With r2SCAN, we obtain for pyrite-type SiO2 (space group Pa-3) (at 6 GPa) (remark: without LO-TO splitting) a highest-frequency Γ mode without LO–TO splitting of 848 cm⁻¹. In experiments on SiO2 (rutile (stishovite), P42/mnm) at ambient pressure, the highest zone-centre phonon is 967 cm⁻¹ (Raman scattering).
Calculations on tetragonal SrHfO3 (space group I4/mcm) (+3% biaxial strain in the (100) plane) with PBEsol (remark: without LO-TO splitting) yield a highest-frequency Γ mode without LO–TO splitting of 774 cm⁻¹.